CaTi2Ir3 in P4/mmm, no. 123 was studied in SevenNet-0 (machine-learned potential), where its second-order elastic constant C44 equals 25.71 GPa, its ν (Hill average) equals 0.396, its vL (polycrystal) equals 3.978 km/s, its S-wave velocity of the polycrystalline material equals 1.651 km/s and its Debye characteristic temperature from elastic data equals 216.7 K.

Ni3AgN in Pm-3m (+1.5% biaxial strain in the (001) plane) was studied in PBEsol, where its magnetic moment per atom equals 0.04 μ_B/atom.

Cs3RbNa4Se2Te2 in I4mm was studied in r²SCAN, where its crystallographic density Dx equals 3.757 g/cm^3, its average nearest-neighbor distance ⟨dNN⟩ equals 3.260 Å, its lattice parameter a equals 7.235 Å, its lattice parameter c equals 16.71 Å, its avg. distance from Rb to its 9 NNs equals 3.855 Å and its avg. distance from Cs to its 9 NNs equals 3.831 Å.

Within r²SCAN, Y2PtAg in Fm-3m is found to have a formation energy of -0.84 eV atom⁻¹.

YMgAl in P-62m, no. 189 was studied in r²SCAN, where its average volume per atom equals 23.4 Å³/atom.

LaNiGe in I41md (on the lattice of LaIrGe) was studied in vdW-DF-cx, where its N(E) within ~0.2 eV of EF equals 0.856 states/eV per atom.

Within rVV10, MgThBr6 in C2/m, no. 12 is found to have a directionally averaged hole effective mass (harmonic mean) of 1.501 m₀, a Voigt–Reuss–Hill shear modulus of 10.92 GPa, a Hill-averaged Young's modulus of 27.83 GPa and a ν (Hill average) of 0.274.

Hf4CF3 in Pm-3m, no. 221 was studied in SevenNet-l3i5 (machine-learned potential), where its Voigt–Reuss–Hill shear modulus equals 29.93 GPa, its Hill-averaged Young's modulus equals 84.85 GPa, its second-order elastic constant C11 equals 245.6 GPa, its second-order elastic constant C12 equals 133.9 GPa, its second-order elastic constant C44 equals 19.20 GPa and its ν (Hill average) equals 0.417.

Within HSE06, Y3GaO in Pm-3m, no. 221 is found to have an average volume per atom of 20.6 Å³/atom.

Within HSE06, Cd2SeTe in P3m1 is found to have a lattice parameter a of 4.492 Å, a lattice parameter c of 7.351 Å, a crystallographic density Dx of 5.577 g/cm^3, an average nearest-neighbor distance ⟨dNN⟩ of 2.708 Å and an avg. distance from Te to its 4 NNs of 2.812 Å.

Within B3LYP, CdIn2O4 in P-42m, no. 111 is found to have an average volume per atom of 18.1 Å³/atom. In the lab, CdIn2O4 (Fd-3m) shows a volume of 13.75 Å³/atom (diffraction).

In2Ga2PSb3 in P3m1 (+1.6% uniaxial strain along [0001], other dimensions held) was studied in HSE06, where its E(ε) − E(0) equals 2.674 meV atom⁻¹ and its tension-positive uniaxial stress equals 1.762 GPa.

Within PET-OMat-S (machine-learned potential), CoSc3N in Pm-3m, no. 221 is found to have a K0 of 104 GPa.

V3In in P4/mmm, no. 123 was studied in r²SCAN, where its N(E) within ~0.4 eV of EF equals 0.745 states/eV per atom and its max. Γ phonon freq. (computed cell) equals 300.5 cm^-1.

Sn3Si5Ge8 in R3m was studied in r²SCAN (remark: without LO-TO splitting), where its maximum zone-center phonon frequency (no LO-TO splitting) equals 397 cm^-1.

Within PBEsol, Sr2TaNO3 in Cmcm, no. 63 (biaxially strained by -2.4% in the (010) plane) (remark: without LO-TO splitting) is found to have a maximum zone-center phonon frequency (no LO-TO splitting) of 998 cm^-1.